Formula, Space group, Theory, Remark, Volume [Å³ per atom], expt.
Pb3Zn2S2Te3, No. 8, PET-OMat-S (machine-learned potential), -, 33, -
Nb3Ti3Ge2Si, P-62m, PET-MAD-S 1.6 (machine-learned potential), -, 16, -
NdCu2In, No. 225, r2SCAN, -, 19, volume 19.19 Å³/atom (diffraction)
Ti6CuRhPt4, No. 139, PET-OMAD-S (machine-learned potential), -, 15, -
In2HfO5, No. 63, r2SCAN+D3(BJ), -, 14, -
MgCd2SSe2, No. 36, HSE06, -, 27, -
triclinic copper tungstate, -, HSE06, not the ground state, 11, volume 11.10 Å³/atom (diffraction)
ZnO (zinc oxide), No. 62, PET-OMAD-S (machine-learned potential), -, 12, "ZnO (P63mc): volume 11.90 Å³/atom (293 K, diffraction)"